Simulation summary

Sc4GaC2Bi [P-6m2] | r2SCAN+SOC | DOS near E_F (about ±0.4 eV): 0.328 states/eV per atom
Hf4AlP [P4/mcc], (101) surface, 4.1 Å thick | PBEsol | surface energy: 2.03 J/m2
CoPd, (0001)-cut slab, film thickness ~8 Å, {111}-oriented with respect to the parent cubic axes | PBEsol+SOC | net spin moment: 1.03 μ_B/atom
Hf3ZrV4C6N2 [Pm] | HSE06 | theoretical energy gap: 0.00 eV
ScZrRh2 [P4/mmm] | r2SCAN+SOC | DOS near E_F (about ±0.4 eV): 0.710 states/eV per atom
Cu2Cr3SbS8 [R-3m], Zn substitutional on Cu, 1 of 4 replaced | r2SCAN | DOS near E_F (about ±0.4 eV): 0.113 states/eV per atom | spin polarisation in the vicinity of the Fermi level: -1.20 % | total magnetic moment per cell: 17 μB | largest local spin magnetic moment μ_spin: 2.983 μB
ordered Hf2.5Ti0.5Rh2 [P4/mmm], (101) surface, 9.6 Å thick | MVS | DOS near E_F (about ±0.2 eV): 0.799 states/eV per atom
Mg4Zn3 [R-3], Cu substitutional on Mg (next to 8 Mg and 6 Zn), 1 of 16 replaced | HSE06 | DOS near E_F (about ±0.4 eV): 0.261 states/eV per atom
In8PAs3Sb4 [Pm], neutral Sb vacancy defect (site 4 of 4), 32-atom supercell | MS0 (remark: doubtful) | total magnetic moment per cell: 0.407 μB | largest local spin magnetic moment μ_spin: 0.044 μB
Co2Cu5 [Immm], (100) surface, 4.9 Å thick | MS0 | theoretical energy gap: 0.00 eV
Bi2Si3O9 [P6_3/m], Cr substitutional on Bi, 1 of 4 replaced | HSE06 (remark: doubtful: it includes the strain energy of another functional's geometry) | energy of substitution: -0.73 eV
BaNb2O6 [C2/m], neutral Cu interstitial defect, 27-atom supercell | AM05 | theoretical width of the largest electronic gap close to E_F: 1.695 eV | theoretical E_LUMO − E_HOMO: 0.000 eV; vs observed: undoped BaNb2O6 (C2221): band gap 3.84 eV (powder, diffuse reflectance)
Mg5BeNiO8 [Immm] | HSE12 | CBM effective mass: 0.88 m0
ZnMoF6 [R-3], (11-20) surface, 5.2 Å thick | PBEsol | electron affinity: 4.73 eV
AgFeI4 [I-4] | r2SCAN (remark: not the ground state) | ΔH_f: -0.51 eV/atom
SrScAgSeTe2 [Cmcm], (110) surface, 8.1 Å thick | vdW-DF3-opt2 | ionization potential (IP): 5.06 eV